Crystal	Space group	Case	Method	Remark	Result	expt.
ordered NaBr₀.₅I₀.₅	Imma	-	HSE06 hybrid DFT	-	energy relative to the R3̄m ordering 5.427 meV atom⁻¹	-
CrSn₂ intermetallic	P6₂22	-	LAK	-	electronic DOS in a window of about ±0.2 eV centered on the Fermi energy 0.584 states/eV per atom; spin polarization ratio near the Fermi energy -2.05 %; largest single-site spin moment (m_max) 3.825 Bohr magnetons	-
AgAlSe₂ (silver aluminium diselenide)	P4̄m2	ε_biax = +3% in the (001) plane, all other strains zero	HSEsol	-	theoretical minimum direct band gap 1.496 eV; 50th-percentile optical transition energy 6.145 eV	unstrained AgAlSe2 (I-42d): band gap = 2.55 eV
Sc6O6SeS2	P-31m	-	r²SCAN50	-	theoretical minimum direct band gap 5.662 eV	-
LiZrIrSn intermetallic	F4̄3m	-	GGA-PBEsol	-	lowest zone-center optical phonon frequency (negative if imaginary) 155.7 1/cm; one-third of the trace of the high-frequency dielectric tensor 16.88; orientationally averaged refractive index in the long-wavelength limit 4.108; ne − no 0.000	-
Sc3Ti3FeBiSb	P-62c	-	GGA-PBEsol	-	heat of formation -0.5 eV/atom	-
Sb₃S₄	R3̄m	-	mBEEF	-	electronic DOS in a window of about ±0.2 eV centered on the Fermi energy 0.374 states/eV per atom	-
chromium platinum nickel phosphide (CrPt₄NiP)	P4/mmm	-	PET-OMat-S (machine-learned potential)	-	mean atomic volume 15 Å³/atom	-
potassium lithium phosphide (K₂LiP)	Cmcm	-	WC	-	conduction-band effective mass 0.19 m_e	-
Ir₂CoAl₂ intermetallic	I4/mmm	-	GGA-PBEsol	-	mean atomic volume 13 Å³/atom	-
vacancy-ordered double perovskite rubidium chloroplatinate	-	(001)-plane biaxial strain: +0.5%	GGA-PBEsol	-	total (electronic + ionic) dielectric constant 7	-
Sc2NbSbO8	Cmmm	-	r2SCAN meta-GGA	-	hole effective mass (harmonic mean over directions) 1.902 m_e; Hill-averaged shear modulus GH 98.08 GPa; Young's modulus (Voigt–Reuss–Hill average) 252.8 GPa; Hill-averaged Poisson ratio 0.289; polycrystalline longitudinal sound velocity 8.107 km s⁻¹	-
HfZrNi8As4	Cmmm	-1% biaxial strain in the (100) plane	GGA-PBEsol	-	mean atomic volume 13 Å³/atom	-
ordered Ga₀.₅Al₀.₅P₀.₅Sb₀.₅	P3m1	+1.12% shear, axes [0001] and [112̄0]	GGA-PBEsol	without LO-TO splitting	highest-frequency Γ mode without LO–TO splitting 416 1/cm	-
CaAl₂S₄ (calcium thioaluminate)	I422	under uniaxial strain of +1.6% in the [100] direction, other dimensions fixed	GGA-PBEsol	-	mean nearest-neighbour distance 2.371 Å; smallest first-neighbour distance of calcium 3.014 Å; maximum distance from Ca to its first-shell neighbors 3.062 Å	-
SrO (strontium monoxide)	P6₃/mmc	(112̄0)-plane biaxial strain: -2%	GGA-PBEsol	-	theoretical minimum direct band gap 3.100 eV	unstrained SrO (NaCl type, Fm-3m): smallest direct gap = 5.79 eV (single crystal, 2 K, direct gap at X point)